Compound  Space group  Case  Method  Remark  Result  measured
Hf₃NbRu₂Zn₂  I4mm  -  GGA-PBEsol  -  volume per atom 16.6 Å³/atom  -
Sr2NbO4  I4/mmm  on the lattice of Ba2NbO4  GGA-PBEsol  without LO-TO splitting  highest Γ-point phonon frequency 541 cm-1  -
ScAlN2  R-3m  at 10 GPa  GAM  -  lowest Γ-point phonon frequency excluding acoustic modes (imaginary reported as negative) 206.5 cm-1  -
In₂Te  C2/m  (001) in-plane biaxial strain of -4.5%  SOGGA  -  calculated VBM–CBM gap 0.00 eV  -
Lu₃Si₂N₃O₄  I-4m2  -  HSE  -  effective mass of electrons 0.42 m0  -
cobalt(II) oxide  P4₂/mmc  using the CrO cell parameters  GGA-PBEsol  -  D(E) averaged from about 0.2 eV below to about 0.2 eV above EF 1.459 states/eV per atom; average band velocity magnitude at EF 0.919 10⁵ m/s; spin polarization near the Fermi level -84.63 %  -
hcp iridium  -  (11-20) in-plane biaxial strain of +3.6%  PET-OMat-S (machine-learned potential)  -  volume per atom 15.3 Å³/atom  unstrained Ir (Fm-3m): volume = 14.15 Å³/atom (diffraction)
PdPtSb₂  P-3m1  -  LDA  -  D(E) averaged from about 0.4 eV below to about 0.4 eV above EF 0.481 states/eV per atom  -
SrLa₂AlC  P4/mmm  -  optB86b-vdW  -  volume per atom 28.2 Å³/atom  -
AgInSiTe4  I-4  -  HSE  -  calculated smallest valence-to-conduction band gap at the same k-point 1.874 eV  -
Cs₂PdH₄  P4₂/mnm  -  r2SCAN+D3(BJ)-ATM  -  calculated VBM–CBM gap 3.22 eV  -
HgPb₂I₂Cl₂  Cm  -  HISS  doubtful: the cell and its end members may not have kept one structure  energy relative to the composition-weighted average of HgPb₂Cl₄ and HgPb₂I₄ in their C2/m forms 9.160 meV/atom  -